DFT results

formula & symmetry & case & observed & theory & volume [Å³ per atom] \\
\hline
magnesium metatitanate (MgTiO$_{3}$) & P4mm, No. 99 & at 10 GPa & MgTiO3 (R-3) at ambient pressure: volume = 10.25 Å³/atom (diffraction) & r2SCAN & 11 \\
ordered LiCl$_{0.75}$Br$_{0.25}$ & C2/m, No. 12 & +2.4% biaxial strain in the (010) plane & - & PET-OMat-S+D3(BJ) (machine-learned potential) & 17 \\
SnGeSi2O8 & Pmmm & +1% uniaxial strain along [010] & - & rigid-ion Morse (force field) & 10 \\
La$_{3}$Mg & Pm$\bar{3}$m, No. 221 & - & - & SevenNet-l3i5 (machine-learned potential) & 34 \\
TiBiSc2O6 & R3 & - & - & PBEsol & 12 \\
CaMn$_{2}$Sb$_{2}$ & P$\bar{3}$m1, No. 164 & -1.6% biaxial strain in the (0001) plane & - & PBEsol & 24 \\
InGaAlAs$_{3}$ & Imm2, No. 44 & - & - & PET-OMAD-S (machine-learned potential) & 25 \\
hcp cobalt & P6$_{3}$/mmc, No. 194 & +3.6% biaxial strain in the (0001) plane & unstrained Co (P63/mmc): volume = 11.08 Å³/atom (diffraction) & EAM (force field) & 12 \\
NbW$_{3}$S$_{7}$Se & P3m1, No. 156 & +1.6% uniaxial strain along [11-20] & - & r2SCAN+D3(BJ) & 19 \\
Fe$_{3}$PtNi$_{8}$ & Pmmm, No. 47 & -3% biaxial strain in the (001) plane & - & MACE-MPA-0 (machine-learned potential) & 11 \\
Ca$_{2}$Cu & Pnma, No. 62 & - & - & PBEsol & 29 \\
Al & Fm-3m & - & volume = 16.60 Å³/atom (diffraction) & PET-OMat-S (machine-learned potential) & 16 \\
MoSiC$_{2}$ & P3m1, No. 156 & +0.75% biaxial strain in the (0001) plane & - & PET-OMat-S (machine-learned potential) & 12 \\
YTiAl2O6 & I-42m & - & - & rVV10+U & 10 \\
Sr2PbO4 & Pbam & +1.5% uniaxial strain along [100] & unstrained Sr2PbO4 (Pbam): volume = 15.47 Å³/atom (diffraction) & PBEsol & 16 \\
ZrSi$_{3}$C$_{2}$Ge$_{2}$ & Cmm2, No. 35 & - & - & r2SCAN & 16 \\
Ga2SeS & P63mc & -0.5% biaxial strain in the (0001) plane & - & PBE+D3(BJ) & 23 \\
lonsdaleite silicon & - & - & Si (Fd-3m): volume = 20.02 Å³/atom (298 K, diffraction) & Tersoff (force field) & 20 \\
HfTi8 & Amm2 & - & - & PET-MAD-S 1.6 (machine-learned potential) & 18 \\
Ti$_{3}$Al$_{3}$C$_{5}$ & P6$_{3}$/mmc, No. 194 & - & - & r2SCAN & 11 \\
Pb$_{3}$ZrTi$_{2}$O$_{9}$ & Pmm2, No. 25 & - & - & PBE & 14 \\
ZnS & P6422 & - & ZnS (10-layer polytype, P63mc): volume = 19.76 Å³/atom (diffraction) & PET-MAD-S 1.6 (machine-learned potential) & 18 \\
MgAg2 & Fd-3m & - & - & EAM (force field) & 20 \\
CsAlO2 & Fd-3m & - & volume = 16.60 Å³/atom (diffraction) & LDA & 16 \\